First-principles data

With AM05, we obtain for tetragonal Mg₄LaCd (space group P4/mmm) a lowest optical phonon at the zone centre (negative if imaginary) of 63.77 cm⁻¹.
With DFT (r2SCAN), we obtain for Mg4ZnS2Se3 (space group Imm2) a lowest optical phonon at the zone centre (negative if imaginary) of 52.68 cm⁻¹.
With MACE-MPA-0 (machine-learned potential), we obtain for rhombohedral ScZn₂SbO₆ (space group R3) a lowest optical phonon at the zone centre (negative if imaginary) of 83.96 cm⁻¹.
With DFT (r2SCAN), we obtain for rhombohedral ZnGa₄P₄S (space group R3m) (biaxially strained by +1.5% in the (112̄0) plane, cell otherwise fixed) a lowest optical phonon at the zone centre (negative if imaginary) of 57.68 cm⁻¹, a mean electronic relative permittivity of 8.664 and a long-wavelength refractive index (mean over directions) of 2.943.
With SevenNet-l3i5+D3(BJ) (machine-learned potential), we obtain for tetragonal BaCaAsF (space group P4/nmm) a lowest optical phonon at the zone centre (negative if imaginary) of 28.82 cm⁻¹.
With DFT-PBEsol, we obtain for tetragonal AgNi₂Sn (space group P4/mmm) a lowest optical phonon at the zone centre (negative if imaginary) of 76.84 cm⁻¹.
Calculations on CsCl-type RhIn (space group Pm3̄m) (-3% (001) biaxial strain) with DFT (LDA) yield a lowest optical phonon at the zone centre (negative if imaginary) of 174.3 cm⁻¹.
With DFT-PBEsol, we obtain for RbLi2Bi (space group R-3m) a lowest optical phonon at the zone centre (negative if imaginary) of 40.14 cm⁻¹.
With rev-vdW-DF2, we obtain for 2H-MoTe₂ (space group P6₃/mmc) a lowest optical phonon at the zone centre (negative if imaginary) of 24.59 cm⁻¹, a mean lattice thermal conductivity at 300 K of 15.89 W/(m K), a lattice thermal conductivity across the c axis at 300 K of 22.50 W/(m K), a lattice thermal conductivity along the c axis at 300 K of 2.683 W/(m K) and a mean lattice thermal conductivity at 300 K with a single isotope of each element of 16.93 W/(m K). Experimentally, it has a thermal conductivity of 2.5 W/(m K) (single crystal, along c, 300 K, TDTR) and a thermal conductivity of 19 W/(m K) (single crystal, in the basal plane, 300 K, beam-offset TDTR).
Calculations on monoclinic MgCdZn₂Se₂S₂ (space group C2) (-0.75% (001) biaxial strain) with DFT (r2SCAN) yield a lowest optical phonon at the zone centre (negative if imaginary) of 66.48 cm⁻¹.
With DFT (r2SCAN), we obtain for tetragonal CuAlSnSe₄ (space group I4̄) (-2% (001) biaxial strain) a lowest optical phonon at the zone centre (negative if imaginary) of 67.34 cm⁻¹.
Calculations on monoclinic KLa₂NbO₆ (space group C2/m) with hybrid DFT (HSE06) yield a lowest optical phonon at the zone centre (negative if imaginary) of 91.60 cm⁻¹.
Calculations on WPt5 (space group P-62m) (+2% uniaxial strain along [1-100]) with DFT-PBEsol yield a lowest optical phonon at the zone centre (negative if imaginary) of 76.25 cm⁻¹.
Calculations on TiIrGa5 (space group P4/mmm) with hybrid DFT (HSE06) yield a lowest optical phonon at the zone centre (negative if imaginary) of 75.52 cm⁻¹.
With DFT-PBEsol, we obtain for CdZnTe2 (space group Pmc21) (+1.5% shear strain between [100] and [001]) a lowest optical phonon at the zone centre (negative if imaginary) of 29.57 cm⁻¹.
Calculations on trigonal InGa₃PSb₃ (space group P3m1) (lattice parameters set to InGa₃PAs₃ values) with DFT-PBEsol yield a lowest optical phonon at the zone centre (negative if imaginary) of -32.94 cm⁻¹.
Calculations on tetragonal HgZnSn₂Sb₄ (space group I4̄) with DFT (LDA) yield a lowest optical phonon at the zone centre (negative if imaginary) of 31.82 cm⁻¹.
Calculations on cubic MgYIr₄ (space group F4̄3m) with PET-MAD-S 1.6 (machine-learned potential) yield a lowest optical phonon at the zone centre (negative if imaginary) of 46.42 cm⁻¹.
With SevenNet-0 (machine-learned potential), we obtain for monoclinic MgY₂F₈ (space group C2/m) a lowest optical phonon at the zone centre (negative if imaginary) of 104.6 cm⁻¹.
Calculations on wurtzite GaAs (shear strain of +2.25% between the [0001] and [112̄0] directions) with hybrid DFT (HSE06) yield a lowest optical phonon at the zone centre (negative if imaginary) of 61.14 cm⁻¹.
With vdW-DF2, we obtain for monoclinic K₂CaHfS₄ (space group P2/m) a lowest optical phonon at the zone centre (negative if imaginary) of -25.17 cm⁻¹.
Calculations on monoclinic Cd₂HgSeTe₂ (space group Cm) (shear strain of +3.38% between the [001] and [010] directions) with Stillinger-Weber (force field) yield a lowest optical phonon at the zone centre (negative if imaginary) of 55.76 cm⁻¹.
With PET-OMat-S (machine-learned potential), we obtain for hexagonal Ba₂Ga₃Si (space group P6/mmm) (-2% (112̄0) biaxial strain) a lowest optical phonon at the zone centre (negative if imaginary) of 62.82 cm⁻¹.
With DFT-PBEsol, we obtain for K2Mg2Si2O7 (space group P-31m) (at 3 GPa) a lowest optical phonon at the zone centre (negative if imaginary) of 137.3 cm⁻¹.